Experiment gives PrCrO4 (I41/amd) a = 7.341, c = 6.427 Å (powder X-ray diffraction).
Task: estimate the PBEsol result for zircon-type praseodymium chromate(V).
Answer: a-axis lattice constant 7.219 Å, c lattice constant 6.309 Å, crystal density 5.190 g/cm3, average distance from each atom to its closest neighbor 1.812 Å and minimum interatomic distance 1.703 Å

Task: estimate the r²SCAN result for the point defect Sn$_{V}$ in TaVO$_5$ (No. 129) (1 in 4).
Answer: a-axis lattice constant 6.884 Å, c lattice constant 3.978 Å, average of the 4 shortest interatomic distances from the doping site 1.924 Å and ΔV/V (per-atom volumes) 1.952 %

Q: What does PBEsol give for AgInHfS$_3$ (No. 63)?
A: The a-axis lattice constant is 3.596 Å, the lattice parameter b is 15.03 Å, the c lattice constant is 9.934 Å, the crystal density is 6.153 g/cm3, the average distance from each atom to its closest neighbor is 2.504 Å and the minimum interatomic distance is 2.433 Å.

Q: What does r²SCAN give for Pb$_2$SSe (No. 6)?
A: The a-axis lattice constant is 6.091 Å, the lattice parameter b is 6.092 Å and the c lattice constant is 9.595 Å.

Q: What does r²SCAN give for the point defect Sb$_{Te}$ (next to 4 Hg) in Hg$_2$ZnTe$_3$ (No. 119) (1 in 15)?
A: The a-axis lattice constant is 4.514 Å, the c lattice constant is 19.39 Å, the average of the 4 shortest interatomic distances from the doping site is 2.714 Å and the ΔV/V (per-atom volumes) is -0.327 %.

Task: estimate the r²SCAN result for Ti$_3$InO (No. 63).
Answer: a-axis lattice constant 3.061 Å, lattice parameter b 11.08 Å and c lattice constant 8.772 Å

Q: What does r²SCAN give for the point defect Ti$_{V}$ (site 4 of 4) in Ba$_8$V$_7$O$_{22}$ (No. 166) (1 in 7)?
A: The a-axis lattice constant is 5.803 Å, the c lattice constant is 57.43 Å, the average of the 4 shortest interatomic distances from the doping site is 1.806 Å and the ΔV/V (per-atom volumes) is 0.909 %.

Q: What does r²SCAN give for the point defect Bi$_{Ti}$ in Ti$_3$Cu$_3$O (No. 227) (1 in 12)?
A: The a-axis lattice constant is 11.30 Å, the average of the 2 shortest interatomic distances from the doping site is 2.674 Å and the ΔV/V (per-atom volumes) is 3.725 %.

Q: What does r²SCAN give for H2Cd2SO6 (C2/c)?
A: The a-axis lattice constant is 11.60 Å, the lattice parameter b is 7.753 Å and the c lattice constant is 6.486 Å.

Task: estimate the r²SCAN result for the point defect Ti$_{Ta}$ in Ta$_2$NbGa$_2$ (No. 127) (1 in 12).
Answer: a-axis lattice constant 6.879 Å, c lattice constant 3.491 Å, average of the 6 shortest interatomic distances from the doping site 2.657 Å and ΔV/V (per-atom volumes) -0.102 %

Task: estimate the PBEsol result for AuInSTe (No. 8).
Answer: a-axis lattice constant 7.583 Å, lattice parameter b 4.373 Å, c lattice constant 7.337 Å, crystal density 6.855 g/cm3, average distance from each atom to its closest neighbor 2.607 Å and mean Te–neighbor distance (4 nearest neighbors) 2.669 Å

Task: estimate the r²SCAN result for LiVO$_2$ (No. 141).
Answer: a-axis lattice constant 3.990 Å and c lattice constant 8.536 Å

Q: What does r²SCAN give for TiSi$_3$C$_4$ (No. 156)?
A: The a-axis lattice constant is 3.127 Å and the c lattice constant is 20.77 Å.

Task: estimate the r²SCAN result for the point defect Bi$_{As}$ in CuCoAs (No. 129) (1 in 8).
Answer: a-axis lattice constant 3.789 Å, c lattice constant 5.667 Å, average of the 9 shortest interatomic distances from the doping site 2.674 Å and ΔV/V (per-atom volumes) 3.505 %

Task: estimate the r²SCAN result for the point defect Cr$_{Cu}$ in stannite copper zinc germanium selenide (1 in 8).
Answer: a-axis lattice constant 5.601 Å, c lattice constant 11.29 Å, average of the 4 shortest interatomic distances from the doping site 2.508 Å and ΔV/V (per-atom volumes) 1.625 %

Q: What does HSE06 give for Rb$_2$AuCl (No. 166)?
A: The a-axis lattice constant is 4.836 Å, the c lattice constant is 24.24 Å, the crystal density is 4.093 g/cm3, the average distance from each atom to its closest neighbor is 3.405 Å and the minimum interatomic distance is 3.362 Å.

Q: What does HSE06 give for CaSn2O5 (Cmcm)?
A: The a-axis lattice constant is 3.932 Å, the lattice parameter b is 10.76 Å and the c lattice constant is 10.72 Å.

Task: estimate the r²SCAN result for WMoRu$_5$Ag (No. 38).
Answer: a-axis lattice constant 4.377 Å, lattice parameter b 5.528 Å, c lattice constant 9.470 Å, crystal density 12.94 g/cm3, average distance from each atom to its closest neighbor 2.674 Å and mean Ag–neighbor distance (12 nearest neighbors) 2.738 Å

Q: What does r²SCAN give for CsLiMnTe$_2$ (No. 119) (remark: not the ground state)?
A: The a-axis lattice constant is 4.599 Å and the c lattice constant is 15.65 Å.

Task: estimate the r²SCAN result for S substituting for O (2-fold site) in Ba3As2O8 (R-3m) (1 in 16).
Answer: a-axis lattice constant 5.798 Å, c lattice constant 21.89 Å, average distance from the dopant site to its nearest neighbor 2.105 Å and ΔV/V (per-atom volumes) 3.166 %

Task: estimate the r²SCAN result for CdZnSSe (No. 115).
Answer: a-axis lattice constant 4.056 Å and c lattice constant 11.65 Å

Task: estimate the r²SCAN result for In3GaAl4P8 (Pm).
Answer: a-axis lattice constant 6.876 Å, lattice parameter b 3.965 Å and c lattice constant 13.07 Å

Q: What does PBEsol give for AgSnZnMnSe$_4$ (No. 5)?
A: The a-axis lattice constant is 8.264 Å, the lattice parameter b is 11.98 Å, the c lattice constant is 5.844 Å, the crystal density is 5.378 g/cm3, the average distance from each atom to its closest neighbor is 2.507 Å and the mean Ag–neighbor distance (4 nearest neighbors) is 2.600 Å.

Q: What does r2SCAN+D3(BJ) give for Bi substituting for Sn (site 2 of 4) in Sn2S3Te (Pm) (1 in 8)?
A: The a-axis lattice constant is 6.607 Å, the lattice parameter b is 3.770 Å, the c lattice constant is 12.51 Å, the average of the 6 shortest interatomic distances from the doping site is 2.751 Å and the ΔV/V (per-atom volumes) is 1.136 %.